Computed values

When a free-standing 2D crystal of PbFI (biaxial in-plane strain ε = +0.75%) is calculated with DFT-PBE, the calculated VBM–CBM gap is 2.29 eV.
When TiF$_{2}$Br$_{2}$ (Cmmm, #65) (ε$_{biax}$ = -2% in the (010) plane) is calculated with PBE+D3(BJ), the calculated VBM–CBM gap is 0.42 eV.
When TaNbO5 (I4mm) is calculated with optB88-vdW, the calculated VBM–CBM gap is 1.21 eV.
We ran hybrid DFT (HSE06) on ordered Al$_{0.5}$Ga$_{0.5}$As (Cm, #8) and found that its calculated VBM–CBM gap is 1.54 eV.
When KLaZr$_{2}$O$_{6}$ (Pmm2, #25) is calculated with DFT-PBE, the calculated VBM–CBM gap is 3.29 eV.
When KNbO3 (P4mm) is calculated with GW (G₀W₀@PBE), the calculated VBM–CBM gap is 2.69 eV.
We ran DFT-PBE on phenacite-type Ge$_{3}$N$_{4}$ (P63/m starting geometry) and found that its calculated VBM–CBM gap is 2.20 eV.
We ran DFT (LDA) on ordered Sn$_{0.5}$Si$_{0.5}$O$_{2}$ (C2, #5) ((010) biaxial strain, ε$_{∥}$ = +3%, ε$_{⊥}$ = 0) and found that its calculated VBM–CBM gap is 2.98 eV.
When YSc$_{2}$InN$_{4}$ (P4/mmm, #123) is calculated with DFT-PBEsol, the calculated VBM–CBM gap is 0.33 eV.
When MgAl$_{2}$ (P$\bar{3}$m1, #164) is calculated with DFT-PBEsol, the calculated VBM–CBM gap is 0.00 eV.
When Mn$_{4}$N (Pm$\bar{3}$m, #221) is calculated with DFT-PBEsol (remark: doubtful), the calculated VBM–CBM gap is 0.00 eV.
When ordered Cs$_{0.75}$Rb$_{1.25}$O (Cm, #8) (Cm atomic arrangement with 42% mixed pairs) is calculated with DFT (r2SCAN), the calculated VBM–CBM gap is 0.79 eV.
When Cs$_{2}$CoAsI (Ima2, #46) is calculated with DFT-PBE, the calculated VBM–CBM gap is 0.00 eV.
We ran DFT (LDA) on Sn$_{2}$GeC (P$\bar{4}$m2, #115) and found that its calculated VBM–CBM gap is 0.00 eV.
When In2GaP3 (P3m1) is calculated with hybrid DFT (HSE06), the calculated VBM–CBM gap is 1.43 eV.
We ran GW (G₀W₀@PBE) on ordered W$_{0.75}$Mo$_{0.25}$Se$_{1.5}$Te$_{0.5}$ (Pmm2, #25) (ε_[001] = -2%, uniaxial) and found that its calculated VBM–CBM gap is 1.14 eV.
When GaSe (P63/mmc) at ambient pressure is measured, the band gap is 2.0 eV. We ran DFT (LDA) on β-GaSe (P6$_{3}$/mmc, #194) (under an applied pressure of 1 GPa) and found that its calculated VBM–CBM gap is 0.74 eV.
We ran DFT-PBE on MnTiO3 (R3c) (-3% biaxial strain in the (0001) plane) and found that its calculated VBM–CBM gap is 0.82 eV.
We ran DFT (r2SCAN) on ordered Sc$_{0.5}$In$_{0.5}$N (C2/m, #12) ((001) biaxial strain, ε$_{∥}$ = -2.25%, ε$_{⊥}$ = 0) and found that its calculated VBM–CBM gap is 1.87 eV.
When Y$_{3}$Si$_{6}$N$_{11}$ (P4bm, #100) (ε$_{biax}$ = -1.5% in the (001) plane) is calculated with HSE06@PBE, the calculated VBM–CBM gap is 4.47 eV.
When Pd$_{6}$GeSi$_{2}$ (P$\bar{6}$, #174) (under an applied pressure of 6 GPa) is calculated with DFT (r2SCAN), the calculated VBM–CBM gap is 0.00 eV.
When InSc$_{3}$Al$_{2}$N$_{6}$ (P3m1, #156) is calculated with hybrid DFT (HSE06), the calculated VBM–CBM gap is 2.75 eV.
We ran DFT-PBE on ordered Au$_{3}$Sn$_{0.5}$Ge$_{0.5}$ (Pmm2, #25) (ε$_{biax}$ = -2.4% in the (001) plane) and found that its calculated VBM–CBM gap is 0.00 eV.
We ran revPBE on RhCu$_{2}$ (I4/mmm, #139) and found that its calculated VBM–CBM gap is 0.00 eV.
We ran PBE0@PBE on ordered W$_{0.5}$Mo$_{0.5}$O$_{3}$ (Imma, #74) and found that its calculated VBM–CBM gap is 2.39 eV.
When GaAlO3 (alloy, R-3c) is measured, the band gap is 6.45 eV (film, XPS energy-loss onset). When GaAlO3 (R32) is calculated with GW (G₀W₀@PBE), the calculated VBM–CBM gap is 5.91 eV.
When ordered In$_{0.5}$Ga$_{0.5}$S (P$\bar{6}$m2, #187) (same cell size and shape as InGaSe$_{2}$) is calculated with HSE06@PBE, the calculated VBM–CBM gap is 1.23 eV.
In the lab, Mg0.5Zn0.5O (alloy) shows a band gap of 4.5 eV (film). We ran GW (G₀W₀@PBE) on ordered Mg$_{0.5}$Zn$_{0.5}$O (R$\bar{3}$m, #166) (ε$_{biax}$ = +2% in the (0001) plane) and found that its calculated VBM–CBM gap is 3.97 eV.
As measured, Ru (P63/mmc) has a band gap of 0 eV (hexagonal, a metal, no gap). We ran WC on hcp Ru and found that its calculated VBM–CBM gap is 0.00 eV.
When spinel ZnIn$_{2}$O$_{4}$ (Fd$\bar{3}$m, #227) ((001) biaxial strain, ε$_{∥}$ = +1%, ε$_{⊥}$ = 0) is calculated with HSE06@PBE, the calculated VBM–CBM gap is 2.52 eV.
We ran DFT-PBE on HfNbTe$_{4}$ (P2/m, #10) and found that its calculated VBM–CBM gap is 0.00 eV.
In the lab, PbS0.5Se0.5 (alloy, Fm-3m) shows a band gap of 0.33 eV (300 K). When ordered PbS$_{0.5}$Se$_{0.5}$ (P4/mmm, #123) is calculated with AM05, the calculated VBM–CBM gap is 0.34 eV.